Computed values

Q: What does PBEsol give for cubic spinel zinc gallium oxide?
A: The low-frequency dielectric constant is 11.
In experiments on ZnGa2O4 (Fd-3m), the static permittivity is 11.3 (single crystal, capacitance).

Q: What does r2SCAN+rVV10 give for NiLuC2 (space group Amm2)?
A: The enthalpy of formation is -0.4 eV/atom.

Task: estimate the optB88-vdW result for rubidium graphite (space group Fddd).
Answer: lattice parameter along the a axis 4.965 Å, b 8.600 Å and cell parameter along the c axis 22.559 Å
When RbC8 (Fddd) is measured, a = 4.926, b = 8.532, c = 22.471 Å (X-ray diffraction, on the paper's own axes).

Q: What does r2SCAN with independent particles and HSE06's gap, where absorption reaches 1 per μm give for cubic Mo4GaS8 (based on the r2SCAN crystal structure)?
A: The calculated Eg^opt is 0.87 eV.

Task: estimate the vdW-DF2 result for ferrous chromite (space group Fd-3m).
Answer: Fe spin moment 3.13 μB and Cr spin moment 2.42 μB

Task: estimate the HSE06+D3 result for rock-salt lithium hydride.
Answer: calculated energy band gap 3.9 eV

Q: What does HSE06, corrected for spin-orbit coupling give for manganese distannide (space group I4/mcm)?
A: The enthalpy of formation is 0.0 eV/atom.
In experiments on it, the formation enthalpy is -27.4 kJ/mol (tetragonal, 298 K).

Task: estimate the HSE06 result for CuN3 (space group I41/a).
Answer: calculated Eg (direct) 3.39 eV
In experiments on it, the band gap is 4.17 eV.

Task: estimate the PBE result for Li3N (space group P6/mmm).
Answer: volume per atom 11 Å3/atom
In experiments on Li3N (P6/mmm), the volume is 11.36 Å³/atom (diffraction).

Q: What does PBE+U give for pyrite iron disulphide (space group Pa-3) (remark: of the electrons alone, at long wavelengths)?
A: The n is 3.02 and the Δn is 0.122.
Experimentally, it has a refractive index of 2.6 (at 550 nm).

Q: What does HSEsol give for alpha-PbAlO4B?
A: The lattice parameter along the a axis is 7.012 Å, the b is 5.705 Å and the cell parameter along the c axis is 7.939 Å.
Experimentally, it has a = 6.921, b = 5.713, c = 8.021 Å (295 K, powder neutron diffraction, on the paper's own axes).

Task: estimate the revPBE+D3 result for beta-AuTi3 (space group Pm-3n).
Answer: magnetic moment per atom 0.0 μB per atom

Q: What does PBE give for rock-salt lanthanum mononitride?
A: The lattice parameter along the a axis is 5.310 Å.
Experimentally, LaN (Fm-3m) has a = 5.27 Å (diffraction).

Q: What does r2SCAN+D3 give for magnetite (ferrosoferric oxide) (remark: D3 may have made this false; the same as without the splitting, since it is a metal in r²SCAN+D3)?
A: The highest vibrational frequency at Γ including longitudinal-transverse optical splitting is 668 1/cm.

Q: What does revPBE+D3 give for CeCoIn5 (space group P4/mmm)?
A: The Ce spin moment is 0.68 μB and the Co spin moment is 0.01 μB.

Q: What does PBE give for diamond (carbon)?
A: The TO phonon frequency at Γ is 1290 1/cm and the Γ-point LO phonon wavenumber is 1290 1/cm.
As measured, it has a zone-centre TO phonon of 1332 cm⁻¹ (diamond, 300 K, Raman) and a zone-centre LO phonon of 39.9 THz (diamond, 300 K, degenerate TO/LO mode, Raman spectroscopy).

Task: estimate the MS2 result for CsCl-type thallous bromide.
Answer: longitudinal sound velocity 2.27 km s⁻¹, transverse acoustic velocity 1.18 km s⁻¹ and Debye temperature θD 125 K
In experiments on TlBr (Pm-3m), the longitudinal speed of sound is 2.142 km/s (CsCl type, single crystal, 298 K, Hill average of single-crystal constants, ultrasonic pulse), the transverse speed of sound is 1.096 km/s (CsCl type, single crystal, 298 K, Hill average of single-crystal constants, ultrasonic pulse) and the Debye temperature is 115 K.

Q: What does r2SCAN give for cubic Laves phase Ir2La?
A: The lattice parameter along the a axis is 7.702 Å.
Experimentally, Ir2La (Fd-3m) has a = 7.688 Å (C15 Cu2Mg type).

Q: What does LAK give for fayalite (iron(II) orthosilicate)?
A: The enthalpy of formation is -2.1 eV/atom.
In experiments on it, the formation enthalpy is -1477.7 kJ/mol (fayalite, 298 K).

Task: estimate the vdW-DF2 result for tetragonal cerium dicarbide (space group I4/mmm).
Answer: volume per atom 17 Å3/atom
Experimentally, it has a volume of 16.21 Å³/atom (diffraction).

Task: estimate the r2SCAN result for NiSc (space group Pm-3m).
Answer: enthalpy of formation -0.5 eV/atom
In the lab, it shows a formation enthalpy of -89.3 kJ/mol (give or take 0.024, by direct synthesis calorimetry).

Q: What does vdW-DF-cx give for D022 NbAl3 (space group I4/mmm)?
A: The lattice parameter along the a axis is 3.835 Å and the cell parameter along the c axis is 8.591 Å.
Experiment gives it a = 3.841, c = 8.641 Å.

Task: estimate the BEEF-vdW result for rock-salt lead monoselenide.
Answer: bulk modulus B0 44 GPa
As measured, it has a bulk modulus of 48.5 GPa.

Task: estimate the LAK result for rock-salt AgF (space group Fm-3m) (on the r2SCAN structure).
Answer: calculated energy band gap 0.2 eV
As measured, AgF (Fm-3m) has a band gap of 2.8 eV.

Q: What does LDA give for pyrophanite (manganese metatitanate) (space group R-3) (remark: the highest of several in any direction)?
A: The Γ-point LO phonon wavenumber is 642 1/cm.

Task: estimate the HSE06 with spin-orbit coupling result for Bi2Mo3O12 (space group P21/c) (on the r2SCAN structure).
Answer: calculated energy band gap 3.5 eV
As measured, it has a band gap of 2.88 eV.

Task: estimate the LDA result for rock-salt ytterbium(II) sulfide (remark: without LO-TO splitting).
Answer: highest Γ-point phonon frequency 254 1/cm
When YbS (Fm-3m) is measured, the zone-centre TO phonon is 203 cm⁻¹ (77 K, IR).

Q: What does optB86b-vdW give for AgZr2 (space group I4/mmm)?
A: The enthalpy of formation is -0.1 eV/atom.

Task: estimate the vdW-DF2 result for gallium(III) antimonide-I.
Answer: second-order elastic constant C33 54.1 GPa, second-order elastic constant C44 28.6 GPa and second-order elastic constant C66 28.6 GPa
Measurements on it find a C44 of 43.2 GPa (300 K).

Q: What does HSEsol give for europium diselenide (space group I4/mcm)?
A: The calculated energy band gap is 0.6 eV.

Q: What does revTPSS give for calcite-type magnesium carbonate?
A: The modulus of elasticity in shear (isotropic) is 67.6 GPa, the effective isotropic Young modulus Y is 168 GPa, the isotropic Poisson's ratio is 0.245, the second-order elastic constant C11 is 254 GPa, the second-order elastic constant C12 is 72.2 GPa and the second-order elastic constant C13 is 56.6 GPa.
Experimentally, it has a shear modulus of 68 GPa (magnesite), a Young's modulus of 169.7 GPa (magnesite), a Poisson's ratio of 0.251 (calcite type, 298 K, Hill average of single-crystal stiffnesses, ultrasonic pulse), a C11 of 259 GPa (magnesite), a C12 of 82.9 GPa (Brillouin spectroscopy) and a C13 of 58.8 GPa (magnesite, 298 K).

Task: estimate the HSE06 result for zirconium dodecaboride (space group Fm-3m).
Answer: second-order elastic constant C33 460 GPa, second-order elastic constant C44 271 GPa and second-order elastic constant C66 271 GPa
As measured, it has a C44 of 265 GPa (low-temperature measurement).